Q: What does DFT (PBEsol) give for a neutral Se self-interstitial (Seᵢ) in CoSe₂Zr₆ [P31m, trigonal] (27 atoms/cell) (remark: doubtful: a reported test of magnetic order or of stability may not show what is said of it)?
A: The largest displacement magnitude among host-lattice atoms is 2.278 Å.

Task: estimate the HSE06 hybrid DFT result for the AsGaNa (001) surface [C2/m, monoclinic] (7.1 Å slab).
Answer: electron affinity 2.26 eV

Task: estimate the PET-MAD-S 1.6+D3(BJ) (machine-learned potential) result for CsRbLiSb [P21/m].
Answer: average volume per atom 39.9 Å3/atom

Task: estimate the HSE06 hybrid DFT result for an As dopant on a P site (As_P) in Ba₈PPd₃ [R3̄m, rhombohedral] (sublattice concentration 1/4).
Answer: substitutional energy -0.14 eV

Q: What does DFT (PBEsol) give for neutral Ge on the W site (Ge_W) (next to 3 Ge and 7 Si) in GeSi₅W₃ [Fmm2, orthorhombic] (27-atom supercell, referenced to the pure elements)?
A: The formation enthalpy is 4.56 eV.

Task: estimate the PET-MAD-S 1.6 (machine-learned potential) result for Ga substituting for Zn in CdHg2ZnS4 [R3m] (1 in 4).
Answer: substitutional energy 0.41 eV

Task: estimate the r2SCAN meta-GGA result for Co₂Cu₅ [C2/m, monoclinic].
Answer: density of electronic states g(E) within roughly 0.2 eV on either side of the Fermi level 0.502 states/eV per atom, electron spin polarization in an energy window around E_F -42.43 % and largest on-site spin moment 1.889 μB

Q: What does DFT (PBEsol) give for a (112̄0) slab of Al₄IrNi₂Rh (approximately 8 Å thick, {110} in cubic notation, with gallium replacing the outermost aluminum)?
A: The calculated E_g is 0.00 eV.

Task: estimate the HSE06 hybrid DFT result for the Co₂Fe (110) surface [C2/m, monoclinic] (13.6 Å slab) (remark: doubtful: it includes the strain energy of another functional's geometry).
Answer: surface energy γ 2.54 J/m²

Task: estimate the DFT (PBEsol) result for a Pt dopant on a Ru site (Pt_Ru) in AgCoNbRu [Pmmm, orthorhombic] (dopant: Pt, 25%).
Answer: unit cell dimension a 3.586 Å, unit-cell parameter b 3.926 Å, unit-cell edge length c 4.034 Å, mean dopant-site bond length (CN = 12) 2.755 Å and volume change per atom 0.687 %

Q: What does r²SCAN+rVV10 give for a neutral vacant Zr site (Va_Zr) in Cu₄NiZr [F4̄3m, cubic] (24 atoms/cell)?
A: The density of electronic states g(E) within roughly 0.4 eV on either side of the Fermi level is 0.527 states/eV per atom.

Task: estimate the DFT (PBEsol) result for the MgNNi (110) surface [P4/mmm, tetragonal] (11.0 Å slab).
Answer: electron work function 4.11 eV

Task: estimate the HSE06 hybrid DFT result for a (001) film of Sc5Bi4Se (about 15 Å thick (on the ordered crystal's own axes), with As for the outermost Bi).
Answer: density of electronic states g(E) within roughly 0.2 eV on either side of the Fermi level 0.217 states/eV per atom

Q: What does HSE06 hybrid DFT give for the BiCl₆CoTl (112̄0) surface [P312, trigonal] (10.0 Å slab)?
A: The electron affinity is 3.71 eV.

Task: estimate the HSE12 result for the ordered PbSe₀.₄Te₀.₆ (100) surface [I4/mmm, tetragonal] (4.5 Å slab).
Answer: calculated E_g (direct) 2.042 eV

Task: estimate the HSEsol result for the Cl₅Cs₂Tl₃ (010) surface [C2/m, monoclinic] (6.8 Å slab).
Answer: calculated E_g 3.75 eV

Q: What does OFR2 give for FeRhPdZn [F-43m]?
A: The density of electronic states g(E) within roughly 0.2 eV on either side of the Fermi level is 0.705 states/eV per atom, the mean Fermi speed is 2.683 10⁵ m/s, the electron spin polarization in an energy window around E_F is -76.53 % and the largest on-site spin moment is 3.209 μB.

Task: estimate the vdW-DF2 result for Br₆Li₂Pd [P3̄1m, trigonal] (remark: doubtful).
Answer: harmonic average of the effective mass of holes over crystal directions 1.371 m_e

Task: estimate the PET-OMAD-S (machine-learned potential) result for the ordered HfSb₀.₅As₀.₂₅P₀.₂₅ (112̄0) surface [P3̄m1, trigonal] (3.8 Å slab).
Answer: surface energy γ 1.18 J/m²

Q: What does optPBE-vdW give for neutral Ga on the Sc site (Ga_Sc) (14-fold site) in GaRh₄Sc₃ [R3̄m, rhombohedral] (32 atoms/cell)?
A: The density of electronic states g(E) within roughly 0.4 eV on either side of the Fermi level is 0.386 states/eV per atom.

Task: estimate the WC result for the MnNi₂Zn (100) surface [I4/mmm, tetragonal] (5.6 Å slab).
Answer: magnetic moment 1.18 Bohr magnetons per atom

Q: What does AM05 give for Co substituting for Ir in TiIrCuAl [F-43m] (1 in 8)?
A: The density of electronic states g(E) within roughly 0.4 eV on either side of the Fermi level is 0.663 states/eV per atom.

Q: What does HSE06 hybrid DFT give for neutral Sc on the Al site (Sc_Al) in Al₄HfSc [F4̄3m, cubic] (48-atom supercell, referenced to the pure elements) (remark: doubtful: it includes the strain energy of another functional's geometry)?
A: The formation enthalpy is 1.58 eV.

Q: What does RPA@r²SCAN give for BrCa₄ClH₆ [C2/m, monoclinic]?
A: The enthalpy of formation is -1.12 eV per atom.

Task: estimate the r²SCAN+SOC result for ordered Hf₁.₈₇₅Ti₀.₁₂₅Ir [R3̄m, rhombohedral].
Answer: density of electronic states g(E) within roughly 0.4 eV on either side of the Fermi level 0.783 states/eV per atom

Task: estimate the HSE06+D3(BJ) result for a neutral H interstitial in ZrNb2MoS8 [Imm2] (24-atom cell) (remark: doubtful).
Answer: total magnetization of the cell 2.994 μB

Task: estimate the r2SCAN meta-GGA result for the CuNi₃ (010) surface [C2/m, monoclinic] (6.2 Å slab).
Answer: magnetic moment 0.54 Bohr magnetons per atom

Q: What does HSE06 hybrid DFT give for Co2FeSi [Fm-3m]?
A: The density of electronic states g(E) within roughly 0.4 eV on either side of the Fermi level is 0.114 states/eV per atom, the electron spin polarization in an energy window around E_F is 99.75 % and the largest on-site spin moment is 3.314 μB.
In the lab, it shows an ordered moment of 2.6 μB (L2_1 full Heusler, for Fe, 300 K, XMCD at L2).

Task: estimate the r2SCAN meta-GGA result for neutral Zn on the Sc site (Zn_Sc) (8-fold site) in AlSc₄Zn₃ [R3̄m, rhombohedral] (32-atom supercell, referenced to the pure elements).
Answer: formation enthalpy 1.02 eV

Q: What does DFT (PBEsol) give for CaYSe2 [P4/mmm]?
A: The C33 is 173.3 GPa, the C44 is 29.11 GPa and the Poisson's ratio (Hill) is 0.244.

Task: estimate the optPBE-vdW result for the (0001) surface of Sc4IrCo2 [R-3m] (14.2 Å film).
Answer: density of electronic states g(E) within roughly 0.2 eV on either side of the Fermi level 0.605 states/eV per atom

Task: estimate the r²SCAN+SOC result for the CuHfPt₂ (100) surface [I4/mmm, tetragonal] (7.9 Å slab).
Answer: density of electronic states g(E) within roughly 0.2 eV on either side of the Fermi level 0.783 states/eV per atom